Simulation summary

Q: What does GGA-PBEsol give for Nb3Co2Mo2 in R-3m, #166?
A: The net spin moment is 0.41 μ_B/atom.

Q: What does LDA give for RuIrO4 in Pmn21 (+2.4% biaxial strain in the (001) plane)?
A: The E_strained − E_unstrained is 12.05 meV atom⁻¹ and the ⟨σ_∥⟩ (tension positive) is 7.926 GPa.

Q: What does r²SCAN give for RuCo3Ni2 in Amm2?
A: The density of electronic states g(E) within roughly 0.2 eV on either side of the Fermi level is 0.874 states/eV per atom, the spin polarisation in the vicinity of the Fermi level is -43.16 %, the Hill-averaged shear modulus G_H is 98.84 GPa, the Hill Young's modulus E_H is 259.0 GPa, the maximum local spin moment is 2.036 μB and the isotropic Poisson ratio (VRH) is 0.310.

Q: What does r²SCAN give for EuCu4P3 in P4/mmm, #123?
A: The density of electronic states g(E) within roughly 0.2 eV on either side of the Fermi level is 0.328 states/eV per atom, the spin polarisation in the vicinity of the Fermi level is 24.19 %, the Hill-averaged shear modulus G_H is 57.49 GPa, the Hill Young's modulus E_H is 147.1 GPa, the elastic tensor component C11 is 200.2 GPa and the elastic tensor component C12 is 49.13 GPa.

Task: estimate the HSE result for Sc3BP4 in R3m, #160.
Answer: calculated electronic band gap 1.57 eV

Task: estimate the GGA-PBEsol result for V7AlN2 in Fm-3m, #225.
Answer: Hill-averaged shear modulus G_H 88.19 GPa, Hill Young's modulus E_H 235.1 GPa, elastic tensor component C11 376.9 GPa, elastic tensor component C12 163.5 GPa, elastic tensor component C44 77.64 GPa and isotropic Poisson ratio (VRH) 0.333

Task: estimate the AM05 result for C15 ZrFe2 in Fd-3m (-0.5% biaxial strain in the (001) plane).
Answer: net spin moment 0.98 μ_B/atom
As measured, unstrained ZrFe2 (C15, Fd-3m) has a saturation moment per atom of 1.07 μB.

Q: What does MACE-MPA-0 (machine-learned potential) give for Sr2IrPtO6 in P-3m1, #164?
A: The V/N is 14.6 Å³ per atom.

Task: estimate the GFN1-xTB (tight binding) result for Ti3HfC4 in Cmmm.
Answer: V/N 10.3 Å³ per atom

Q: What does HSE give for bismuth(III) fluoride (BiF3) in P6_3/mmc, #194 (under 2.5 GPa)?
A: The V/N is 12.7 Å³ per atom.
When BiF3 (Fm-3m) at ambient pressure is measured, the volume is 12.09 Å³/atom (295 K, diffraction).

Task: estimate the HSE result for Tl2ZnF4 in I4/mmm, #139 ((001) in-plane biaxial strain of +2%, no out-of-plane cell relaxation).
Answer: calculated electronic band gap 5.04 eV

Task: estimate the SCAN result for PtZn7 in Fm-3m (+1.5% biaxial strain in the (110) plane).
Answer: density of electronic states g(E) within roughly 0.2 eV on either side of the Fermi level 0.230 states/eV per atom

Q: What does HSE give for Y3ScO6 in R-3, #148 ((10-10) in-plane biaxial strain of +2.25%, no out-of-plane cell relaxation)?
A: The calculated min. direct gap is 5.936 eV, the E_strained − E_unstrained is 14.48 meV atom⁻¹ and the ⟨σ_∥⟩ (tension positive) is 7.280 GPa.

Task: estimate the HSE result for Mg2La3YO8 in Amm2, #38.
Answer: calculated min. direct gap 4.190 eV and 50th-percentile optical transition energy 9.573 eV

Task: estimate the GGA-PBEsol result for ScCu4P2 in P4_2/mnm, #136.
Answer: calculated electronic band gap 0.00 eV

Task: estimate the HSE06+D3(BJ) result for C10H8N2O2Te in P-1.
Answer: conduction-band effective mass 4.23 mₑ

Q: What does SG4 give for MgGeSe3 in Pnma, #62?
A: The V/N is 21.1 Å³ per atom.

Task: estimate the HSE result for tantalum disilicide (TaSi2) in Cmcm, #63.
Answer: bulk modulus K 172 GPa
Measurements on TaSi2 (P6422) find a bulk modulus of 192.5 GPa (295 K, resonant ultrasound spectroscopy).

Task: estimate the HISS result for FeCo3Ag in Cmcm.
Answer: density of electronic states g(E) within roughly 0.2 eV on either side of the Fermi level 0.221 states/eV per atom, spin polarisation in the vicinity of the Fermi level -13.50 % and maximum local spin moment 3.321 μB

Q: What does MS2 give for MnCuGa2 in P4/mmm?
A: The V/N is 13.1 Å³ per atom.

Task: estimate the r2SCAN+rVV10 result for C2H8MgN2O4S2 in P2_1/c, #14 (under 8 GPa).
Answer: conduction-band effective mass 1.13 mₑ

Task: estimate the MACE-MPA-0 (machine-learned potential) result for MgPd2Ag in F-43m.
Answer: lowest optical-branch frequency at the BZ center (negative for an imaginary mode) 105.8 cm^-1

Q: What does optB88-vdW give for NbW5Mo2 in P4/mmm (remark: doubtful: it includes the strain energy of another functional's geometry)?
A: The energy relative to the I4/mmm ordering is 0.173 meV atom⁻¹.

Task: estimate the EV93 result for MgScAlHfO6 in R3, #146.
Answer: average electronic part of the relative permittivity 3.900, n_∞ (orientational average) 1.975 and Δn (n_e − n_o) -0.017